With r2SCAN meta-GGA, we obtain for HfO6Sc2Sr (R-3, rhombohedral) a total (electronic + ionic) dielectric constant of 14.4. With DFT (PBEsol), we obtain for MgGa2HfO6 (R3) (+1.2% uniaxial strain along [11-20]) a total (electronic + ionic) dielectric constant of 16.2. With r2SCAN meta-GGA, we obtain for AlKO2 (I-42d, tetragonal) a total (electronic + ionic) dielectric constant of 8.0. Calculations on Al3N4Sc (R3m, rhombohedral) (+1.5% (0001) biaxial strain) with r2SCAN+D3(BJ)-ATM yield a total (electronic + ionic) dielectric constant of 9.6. Measurements on Sc0.25Al0.75N (alloy, wurtzite, P63mc) find a static permittivity of 22 (film, along c, 300 K, capacitance-voltage). Calculations on O2Sr (Cmcm, orthorhombic) (uniaxial strain ε = -2% along [100]) with GAM yield a total (electronic + ionic) dielectric constant of 7.2. With r2SCAN meta-GGA, we obtain for AlIn3P4 (P-43m) (-2% uniaxial strain along [111]) a total (electronic + ionic) dielectric constant of 11.6. Calculations on AuCl4K5 (C2/m, monoclinic) with r2SCAN meta-GGA yield a total (electronic + ionic) dielectric constant of 5.1. With DFT-LDA, we obtain for KCaIrH6 (F-43m) a total (electronic + ionic) dielectric constant of 9.6. With r2SCAN meta-GGA, we obtain for HfMg3N6TiZr (C2, monoclinic) a total (electronic + ionic) dielectric constant of 173.7. With DFT (PBEsol), we obtain for KBiSSe (R3m) a total (electronic + ionic) dielectric constant of 32.5. With r2SCAN meta-GGA, we obtain for Cd3Mg2Se5 (R3m, rhombohedral) a total (electronic + ionic) dielectric constant of 8.5. Calculations on AlCuInLiTe4 (I-4, tetragonal) (uniaxial strain ε = +3% along [110]) with r2SCAN meta-GGA yield a total (electronic + ionic) dielectric constant of 10.0.